Within hybrid DFT (HSE06), GaBe2CuTe4 (I-4, #82) is found to have an E_form of -0.45 eV/atom.

Within DFT (r2SCAN), Sr3Ga2O6 (I4/mmm) is found to have an E_form of -2.65 eV/atom.

InZn2AgS4 (I-42m, #121) was studied in DFT (r2SCAN), where its E_form equals -0.76 eV/atom.

In experiments on Pt3V (I4/mmm), the formation enthalpy is -110 kJ/mol (direct synthesis calorimetry at 1473 K). Within DFT (r2SCAN), Cu3Au-type Pt3V is found to have an E_form of -0.52 eV/atom.